DFT results

Formula	Symmetry	Case	measured	Method	Remark	Computed E_gap [eV]
HfSiO4	Cmmm	+4.5% shear strain between [010] and [100]	unstrained HfSiO4 (amorphous): band gap = 6.0 eV	HSE06@PBE	-	3.8
PdCo2Fe	P4mm, #99	+1.2% biaxial strain in the (110) plane	-	PW91	-	0.0
Si3C2Ge	I-4m2, #119	-	-	DFT (LDA)	-	0.0
AgInI2	-	sheet, +0.8% uniaxial strain along a shortest lattice vector	-	HSE06@PBE	-	2.8
hexagonal tungsten silicide	-	-3.6% biaxial strain in the (0001) plane	WSi2 (hexagonal, P6222): band gap = 0.4 eV (film, from temperature dependence of resistivity, resistivity versus temperature)	hybrid DFT (HSE06)	-	0.8
HfSn3O8	P-42m	at 6 GPa	-	revPBE	-	1.5
HgBr2 (mercury dibromide)	P4_2/nmc, #137	-	HgBr2 (Cmc21): band gap = 3.3 eV	HSE06@PBE	-	2.4
Ir3Ti3GeSi2	P-6, #174	-	-	DFT (LDA)	-	0.0
TiZr2HfO8	Pm, #6	+2.4% biaxial strain in the (001) plane, other dimensions held	-	DFT-PBEsol	-	3.0
AlGaPSb	Pmm2, #25	-	-	PBE0@PBE	doubtful: the step to a band edge, which was taken from another method's bands, may not hold here	1.6
HfZrSi2	Pmmm, #47	on the lattice of ZrTiSi2	-	DFT (LDA)	-	0.0
PbTiO3 (lead(II) titanate)	Amm2, #38	+2% biaxial strain in the (001) plane	-	DFT (LDA)	-	2.3
SnGeSi6	P-42m	+0.75% uniaxial strain along [110]	-	GFN1-xTB (tight binding)	-	0.0
GeSi3	Pmn21	-	-	DFT-PBE	-	0.5
Ru4GeSi3	R3	-	-	GW (G₀W₀@PBEsol)	-	0.3
ZnMgO2	P3m1, #156	+3% shear strain between [1-100] and [11-20]	Mg0.5Zn0.5O (alloy): band gap = 4.5 eV (film, metastable solid solution)	HSE06@PBE	-	3.4
In2PAs	P-4m2, #115	-	-	HSE06@PBE	-	1.0
HfSiC2	P6_3mc, #186	-	-	hybrid DFT (HSE06)	-	1.7
NiCoMn2	P2/m, #10	+2.4% biaxial strain in the (001) plane	-	DFT-PBEsol	-	0.0
HfTiO4 (hafnium titanate)	P-4m2, #115	at 12 GPa	HfTiO4 (orthorhombic, Pbcn): optical gap = 3.42 eV (nanostructure, nanocrystalline sputtered film, allowed indirect transition, optical transmission)	GW (G₀W₀@PBE)	-	4.1
InScN2	R-3m, #166	-	-	r2SCAN+rVV10	-	2.3
Pb2GeSSe2	Immm, #71	on the lattice of Pb2SnSSe2	-	AM05	-	0.3
Cd8Se3Te5	Pm, #6	-3.6% uniaxial strain along [010]	-	mBJ	-	1.3
LaTaO4 (lanthanum orthotantalate)	I-4m2, #119	on the lattice of YTaO4	-	PBE0@PBE	-	5.0